| compound | symmetry | case | method | calculated energy gap [eV] | expt. |
|---|---|---|---|---|---|
| Sr2ZnIn3 | Cm | on the lattice of Sr2MgIn3 | DFT-HSE06 | 0.00 | - |
| K2Li4BiAs | Pmm2, orthorhombic | - | DFT-HSE06 | 0.84 | - |
| Cs2MoOBr5 | I4mm, tetragonal | -3% biaxial strain in the (001) plane | DFT-HSE06 | 2.35 | - |
| Mg3Te2S | Cc, monoclinic | -0.75% biaxial strain in the (001) plane | DFT-HSE06 | 3.23 | - |
| AlIn3NP3 | Cm, monoclinic | - | DFT-PBEsol | 0.00 | - |
| TlBiTe2 (thallium bismuth ditelluride) | R3m, rhombohedral | - | DFT-HSE06 | 0.92 | - |
| cubic caesium lead chloride | - | - | M06-SX | 3.19 | - |
| double perovskite strontium aluminum tantalate | Fm-3m, cubic | at 8 GPa | vdW-DF-C09 | 3.63 | - |
| open-framework Si (Si24) | Cmcm | -0.5% biaxial strain in the (010) plane | DFT-r2SCAN | 0.69 | unstrained Si (Cmcm): band gap = 1.29 eV (powder, optical absorption edge) |
| GeSi5 | Imm2, orthorhombic | at 6 GPa | HSE12s | 0.97 | - |
| SnSb2Te4 | R-3m, rhombohedral | -1.2% biaxial strain in the (0001) plane | DFT (LDA) | 0.27 | - |
| Ag2ZnPbS4 | I-4, tetragonal | -0.5% biaxial strain in the (001) plane | r²SCAN+rVV10 | 0.00 | - |
| ordered Ba0.25Sr0.5Ca0.25Se0.25S0.75 | Pm, monoclinic | - | DFT (LDA) | 2.04 | - |
| AuAl | P-6m2, hexagonal | - | GW (G0W0 from PBEsol) | 0.00 | AuAl (phase not stated): band gap = 0 eV (metallic, no gap) |
| Ir2AsPO8 | Imm2, orthorhombic | - | rMS-RPBEl | 0.00 | - |
| Nb4Mo3Pt | Pmmm, orthorhombic | - | OFR2 | 0.00 | - |
| ordered Mg0.75Hg0.25S | P-43m, cubic | -1.5% uniaxial strain along [001] | DD-r²SCANH | 3.51 | - |
| ZrCu2Ni2Ga | Imm2, orthorhombic | +0.5% biaxial strain in the (001) plane | DFT-r2SCAN | 0.00 | - |
| ZrTi2CuCd2 | I4/mmm | on the lattice of ZrTi2CuIn2 | HISS | 0.00 | - |
| SnGe4Si | Imm2 | - | DFT-HSE06 | 0.52 | - |
| Hf3Te2 | I4/mmm, tetragonal | +3% uniaxial strain along [100] | rVV10 | 0.00 | - |
| Sc3Zn4Si2 | P-62m, hexagonal | - | HSE12s | 0.00 | - |
| LaCr2Si2C | P4/mmm, tetragonal | +0.5% uniaxial strain along [001] | DFT (LDA) | 0.00 | - |
| SrCuSeF | P4/nmm, tetragonal | +2% uniaxial strain along [110] | DFT-HSE06 | 2.39 | SrCuSeF (P4/nmm): band gap = 2.8 eV (film, UV-vis-NIR optical transmission) |